Simulation summary

With CHGNet 0.3.0 (machine-learned potential), we obtain for TiVO4 in C2/m a bulk modulus of 135 GPa.

With r2SCAN meta-GGA, we obtain for FeCa$_2$O$_3$Cl in P4/nmm (biaxially strained by +1% in the (001) plane) a strain normal to the (001) plane of -1.137 %.

Calculations on C$_3$Se$_8$ in P$\bar{1}$ with HSE06+D3(BJ) yield a calculated band gap of 1.80 eV.

With DFT (PBEsol), we obtain for W$_2$B in I4/mcm (+5.4% [001]/[100] shear strain) a density of states within about 0.2 eV of the Fermi level of 0.544 states/eV per atom, an energy relative to the unstrained cell of 17.93 meV/atom and a shear stress of 8.834 GPa.

With r2SCAN meta-GGA, we obtain for AlTiO₃ in R-3 an energy of formation of -3.23 eV per atom.

Calculations on Au$_2$CoMgB in P4/mmm with PET-OMat-S (machine-learned potential) (remark: without LO-TO splitting) yield a top optical phonon of 595 cm⁻¹.

With LAK, we obtain for Ga$_3$PdCa$_3$Ge$_2$ in P$\bar{6}$2m a density of states within about 0.2 eV of the Fermi level of 0.294 states/eV per atom.

Calculations on InGaFe in Pmmm (ferromagnetic) with OFR2 yield a net moment of 0.40 μB per atom.

Calculations on AgC$_2$N$_3$ in Pnma (biaxially strained by -3% in the (001) plane) with DFT (PBEsol) yield an energy relative to the unstrained cell of 2.097 meV/atom and a mean in-plane stress, positive in tension of -0.703 GPa.

Calculations on Ga2TaSbO8 in Cmmm (at 9 GPa) with DFT (PBEsol) yield a volume of 10.5 Å³ per atom.

With rSCAN, we obtain for scheelite-type VYO$_4$ in I4$_1$/a a calculated smallest direct gap of 3.111 eV. When VYO4 (I41/amd) is measured, the band gap is 3.5 eV (host of activated phosphor).

Calculations on KCuMnCl6 in P312 with DFT (PBEsol) (remark: doubtful: the cell is unstable against strain in DFT) yield an elastic constant C11 of 25.35 GPa, an elastic constant C12 of 42.04 GPa, an elastic constant C13 of 12.01 GPa, an elastic constant C33 of 18.45 GPa and an elastic constant C44 of 4.27 GPa.

Calculations on Sn$_4$Ge$_2$Se$_3$Te$_3$ in P2/m (biaxially strained by -0.5% in the (001) plane) with r2SCAN meta-GGA yield a longest distance from Sn to its first shell of neighbours of 3.167 Å and a strain normal to the (001) plane of 0.469 %.

Calculations on FeUSe$_3$ in Cmcm with DFT (PBEsol) yield a net moment of 0.40 μB per atom.

Calculations on Zn$_2$Pd$_2$AgAu$_2$ in C2/m with r2SCAN meta-GGA yield a volume of 15.6 Å³ per atom.

Calculations on PdSn$_6$Se$_2$ in P$\bar{6}$2m with N12 yield an energy of formation of -0.21 eV per atom.

With MS-PBEl, we obtain for 2H-TaSe2 in P63/mmc (-1.2% uniaxial strain along [1-100]) a calculated band gap of 0.00 eV. In experiments on unstrained TaSe2 (P63/mmc), the band gap is 0 eV (a metal, no gap).

Calculations on Sr$_9$Te$_2$SeC$_9$ in P$\bar{6}$2m (lattice fixed to that of Ca$_9$Te$_2$SeC$_9$) with SCAN+rVV10 yield a calculated band gap of 1.13 eV.

Calculations on C$_{10}$H$_{12}$O$_8$ in P$\bar{1}$ (at 6 GPa) with r2SCAN+D3(BJ) yield a hole mass (harmonic mean over directions) of 3.116 m_e.

With PBEsol+DMFT, we obtain for Mn$_2$TiSe$_6$ in P$\bar{3}$m1 a largest lasting moment of a d shell in the paramagnet of 3.076 μB and a largest instantaneous moment of a d shell of 3.324 μB.

Calculations on Fe$_2$RuSr$_3$O$_9$ in P$\bar{3}$m1 with GAM yield a density of states within about 0.4 eV of the Fermi level of 0.293 states/eV per atom, a spin polarisation near the Fermi level of 27.00 % and a largest spin moment on one atom of 3.470 μB.

With DFT (PBEsol), we obtain for Ge4Si5C3 in P3m1 (+1.6% biaxial strain in the (0001) plane) a volume of 16.2 Å³ per atom.

With PET-OMAD-S (machine-learned potential), we obtain for AlAgY in C2/m an energy of formation of -0.44 eV per atom.

Calculations on CdPb$_3$S$_4$ in Pmn2$_1$ with HSE06 hybrid DFT yield an energy of formation of -0.53 eV per atom.

Calculations on C6H8N3S5Re in P-1 with rVV10 (remark: without LO-TO splitting) yield a top optical phonon of 3409 cm⁻¹.

Calculations on rock-salt YN (uniaxial [001] strain of +1.5%, laterally clamped) with GW (G₀W₀@HSE06) yield a calculated smallest direct gap of 1.644 eV. Experimentally, unstrained YN (Fm-3m) has a smallest direct gap of 1.45 eV (powder, optical absorption edge).

With r2SCAN meta-GGA, we obtain for HfCrRuAl in F-43m (+2.4% biaxial strain in the (111) plane) a largest spin moment on one atom of 3.251 μB, an energy relative to the unstrained cell of 19.67 meV/atom and a mean in-plane stress, positive in tension of 8.141 GPa.

With PBEsol+DMFT, we obtain for VPt3Se6Te2 in P3m1 (+2% uniaxial strain along [11-20]) a calculated band gap of 0.00 eV.

With MACE-MPA-0 (machine-learned potential), we obtain for CdHfO3 in R-3 a volume of 13.5 Å³ per atom.

With HSE06 hybrid DFT, we obtain for HgCd$_3$Te$_4$ in R3m a volume of 35.4 Å³ per atom.

Calculations on Si3Ge6C in R3m with r2SCAN meta-GGA yield a lattice constant a of 3.825 Å, a lattice constant c of 46.88 Å, a density of 4.463 g/cm³, a mean distance to the nearest neighbour of 2.271 Å, a shortest distance from Ge to its first shell of neighbours of 2.286 Å and a longest distance from Ge to its first shell of neighbours of 2.457 Å.

With DFT (PBEsol), we obtain for Nb$_6$BaO$_{16}$ in Amm2 a volume of 13.0 Å³ per atom.